Simulation summary

L12 TaIr3 (Pm-3m), W substituting for Ta, 1 in 8 by r2SCAN+rVV10 -> density of states within about 0.4 eV of the Fermi level 0.340 states/eV per atom
Mg2TiAu3 (P4/mmm), (1 1 0)-oriented surface, 8.9 Å thick film by DFT (r2SCAN) -> density of states within about 0.2 eV of the Fermi level 0.552 states/eV per atom, largest spin moment on one atom 1.220 μB
Cd5ZnS6 (Pm), In substituting for Cd (site 1 of 5), 1 in 20 by DFT (r2SCAN) -> substitution energy 1.01 eV
Sc3Si5 (P1), neutral Si vacancy (V_Si) (3-fold site), 32-atom cell, Si-rich growth conditions by DFT (PBEsol) -> formation energy 1.65 eV
PrNi5 (P6/mmm) by MACE-MPA-0 (machine-learned potential) -> volume 14.2 Å³/atom [observed: volume 14.12 Å³/atom (diffraction)]
Ru3AuAl4 (Pmmm), Ga replacing Al (Ga_Al) (next to 6 Al and 8 Ru), 1 out of 16 by MACE-MPA-0 (machine-learned potential) -> substitution energy 0.73 eV
MgSc2Pd3 (P-3m1), (10-10)-oriented surface, 11.9 Å thick film by WC -> work function 3.17 eV
Zr4Pt4SnGeSi2 (Pm) by hybrid DFT (HSE06) -> bulk modulus 162 GPa